Computed values

Calculations on CsRbMg2Br6 [P-6m2] with LDA yield a hole conductivity effective mass (directional harmonic mean) of 1.033 mₑ. With r2SCAN, we obtain for Sn3S2Se [P-3m1] (+1% [11-20] uniaxial strain) a strain-induced change in total energy of 0.497 meV per atom and a uniaxial stress (tension positive) of 0.645 GPa. Calculations on KH2PO3S [Cm] (+3% biaxial strain parallel to (100)) with HSE06@PBE yield a calculated band gap of 5.86 eV. Calculations on MgCd2PAs [P3m1] with PET-MAD-S 1.6 (machine-learned potential) yield a formation energy per atom of -0.32 eV atom⁻¹. With GW (G0W0@PBE), we obtain for CuAu-ordered GaAlN2 a calculated lowest direct band-gap energy E_dir of 4.322 eV. With SCAN, we obtain for ZrO2 [P42/nmc] a calculated lowest direct band-gap energy E_dir of 4.685 eV. Experiment gives ZrO2 (tetragonal, P42/nmc) a smallest direct gap of 5.87 eV (film, nanostructure, 5 nm layers in Al2O3 nanolaminate, Al2O3 absorption subtracted, optical transmission and reflection). Calculations on PbTi2HfS6 [P4/mmm] with PET-OMAD-S (machine-learned potential) (remark: without LO-TO splitting) yield a highest-frequency Γ mode without LO–TO splitting of 423 cm⁻¹. With CHGNet 0.3.0 (machine-learned potential), we obtain for HfZrTiSiO8 [I-4m2] (-0.8% biaxial strain parallel to (001)) a volume of 11.7 Å^3/atom. With PBE+D3(BJ), we obtain for tetradymite-type Bi2SeTe2 [R-3m] an energy relative to the Cm phase of -93.54 meV per atom. Calculations on PbZrO3 [Pm-3m] (constrained to the PbTiO3 lattice) with PBE yield a hole conductivity effective mass (directional harmonic mean) of 0.401 mₑ. With LDA, we obtain for MgSiO3 perovskite a volume of 8.0 Å^3/atom. Measurements on it find a volume of 8.13 Å³/atom (diffraction). Calculations on SnGe3Si2N8 [Imm2] (+2% biaxial strain in the (001) plane) with PBEsol yield a lattice parameter a of 5.912 Å, a b-axis lattice constant of 5.955 Å, a cell length c of 8.079 Å, a crystal density of 5.895 g/cm³, a mean nearest-neighbor separation of 1.924 Å and a d_min(Si–first shell) of 1.863 Å. With PBE, we obtain for MgMn6Sn6 [P6/mmm] (↑↓↑↓ spin stacking of (0001) planes) a net magnetization of 0.00 μB/atom. Calculations on In3GaS4 [P3m1] with LDA yield a hole conductivity effective mass (directional harmonic mean) of 0.211 mₑ. With r2SCAN, we obtain for CoAl3 [P4/mmm] a lowest Γ-point phonon frequency excluding acoustic modes (imaginary reported as negative) of 117.6 cm⁻¹. With LDA, we obtain for TiIrSi4 [R-3m] a density of electronic states g(E) within roughly 0.2 eV on either side of the Fermi level of 0.380 states/eV per atom.